First-principles data

NaTaO3 (sodium metatantalate) [Pnma] by GLLB-SC → effective mass of electrons 1.73 m₀
AlInO3 [R-3] by DFT-PBE → computed energy band gap 2.4 eV
PbSnGe2 [P-4m2], -0.5% biaxial strain in the (110) plane by optB86b-vdW → ΔE vs. the undeformed cell 0.275 meV atom⁻¹, avg. in-plane stress (+ = tension) -0.291 GPa
ZrAg2BaTe4 [Cmm2], +1% uniaxial strain along [010], other dimensions held by DFT-PBE → computed minimum vertical band gap 1.558 eV
MnFeCo2Ni4 [Pmm2] by DFT-PBE → mean density of states in a window of roughly ±0.2 eV centred on EF 1.035 states/eV per atom, DOS spin polarization near EF -1.65 %, maximum atom-resolved spin moment 2.728 Bohr magnetons
SnCl4 (tetrachlorostannane) [P2/c], +2.4% biaxial strain in the (001) plane, other dimensions held by r2SCAN+D3(BJ) → ΔE vs. the undeformed cell 1.370 meV atom⁻¹, avg. in-plane stress (+ = tension) 0.531 GPa
RuZrSi [P-62m] by DFT (r2SCAN) → cell volume per atom 16 Å^3/atom [experiment: volume = 15.78 Å³/atom (diffraction)]
ordered GeZr0.5Ti0.5O3 [I4mm] by r2SCAN+rVV10 → effective mass of electrons 0.42 m₀
CuAu-ordered GaAs0.5Sb0.5, +2.4% biaxial strain in the (001) plane, other dimensions held by DFT (r2SCAN) → ΔE vs. the undeformed cell 12.27 meV atom⁻¹, avg. in-plane stress (+ = tension) 2.972 GPa
Co (cobalt metal) [Fm-3m] by DFT-PBE (remark: doubtful) → D_calc 8.983 g/cc [experiment: density = 8.8 g/cm³ (fcc, 298 K)]
ordered W0.25Mo0.75Ni [P-6m2] by MS2 → mean density of states in a window of roughly ±0.2 eV centred on EF 0.991 states/eV per atom
CrSe2 (chromium diselenide) [P-3m1] by rVV10 → enthalpy of formation -0.4 eV atom⁻¹
ordered Ge0.5Si0.5O2 [Cmmm], +2.4% uniaxial strain along [001] by DFT-PBEsol → min. optical phonon freq. at Γ (imag. as negative) 188.1 cm^-1
ordered Si0.5Ge0.5 [P3m1], +1.2% biaxial strain in the (0001) plane by PET-OMAD-S (machine-learned potential) → cell volume per atom 22 Å^3/atom
ilmenite sodium metabismuthate [R-3] by DFT (r2SCAN) → relative total energy (R-3c phase taken as zero) -51.29 meV atom⁻¹
Ba3HfZr2O9 [Cmmm] by DFT-PBEsol → D_calc 6.998 g/cc, ⟨dNN⟩ 2.252 Å, lattice parameter a 5.898 Å, b lattice parameter 17.69 Å, lattice parameter c 4.170 Å, average Zr-site bond length (5 nearest neighbors) 2.089 Å
Al8MoLa2 [P4/mmm] by MACE-MPA-0 (machine-learned potential) → enthalpy of formation -0.2 eV atom⁻¹
La2Mn3Ir3Ge4 [P2/m] by MACE-MPA-0 (machine-learned potential) → enthalpy of formation -0.5 eV atom⁻¹
ordered W0.5Mo0.5S0.5Se1.5 [P3m1], +4.5% shear strain between [1-100] and [11-20] by rev-vdW-DF2 → computed minimum vertical band gap 1.427 eV
SnZnCSe [I212121], -0.75% uniaxial strain along [010] by PBE+D3 → computed energy band gap 0.0 eV
SnAlMg6 [P-6m2] by DFT-PBE → cell volume per atom 22 Å^3/atom
InAlSb2 [P3m1] by DFT-PBEsol → vt (polycrystal) 2.183 km s⁻¹, elastic Debye temperature θD 228.8 K
ordered Ge0.25Si0.75 [Cm], -1.5% uniaxial strain along [100] by GFN1-xTB (tight binding) → directionally averaged hole effective mass (harmonic mean) 0.346 m₀, ΔE vs. the undeformed cell 1.813 meV atom⁻¹, axial stress under uniaxial loading (tensile positive) -1.720 GPa
Cs2TiCl6 (cesium titanium(IV) chloride) [Fm-3m], at 4.5 GPa by DFT-PBEsol → effective mass of electrons 1.73 m₀
ordered NbS1.5Te0.5 [P3m1] by PBE+D3(BJ) → D_calc 5.615 g/cc, ⟨dNN⟩ 2.517 Å, lattice parameter a 3.378 Å, lattice parameter c 12.26 Å, average Nb-site bond length (6 nearest neighbors) 2.550 Å
WSiC2 [P63mc] by DFT (r2SCAN) → mean density of states in a window of roughly ±0.2 eV centred on EF 0.332 states/eV per atom
ordered In0.75Ga0.25Se [P3m1] by PBE+D3(BJ) → lattice parameter a 3.954 Å, lattice parameter c 16.55 Å, D_calc 5.408 g/cc, ⟨dNN⟩ 2.612 Å
WZ indium monophosphide by DFT (r2SCAN) → longitudinal wave velocity of the polycrystalline aggregate 4.923 km s⁻¹, vt (polycrystal) 2.700 km s⁻¹, elastic Debye temperature θD 303.6 K [experiment: InP (F-43m): longitudinal speed of sound = 5.13 km/s, Debye temperature = 425 K (quoted as acoustic-phonon Debye temperature, approximate); InP (zincblende, F-43m): transverse speed of sound = 3.1 km/s (300 K)]
ordered PbZr0.5Ti0.5O3 [Amm2], -2% uniaxial strain along [010] by DFT-PBE → ΔE vs. the undeformed cell 1.355 meV atom⁻¹, axial stress under uniaxial loading (tensile positive) -1.655 GPa
Pb3SnSe2Te2 [C2/m] by DFT-PBEsol → enthalpy of formation -0.4 eV atom⁻¹
CoFeB2 [Amm2] by PET-OMat-S (machine-learned potential) → cell volume per atom 8 Å^3/atom
IrPdNiSi6 [Imm2] by DFT (r2SCAN) → cell volume per atom 15 Å^3/atom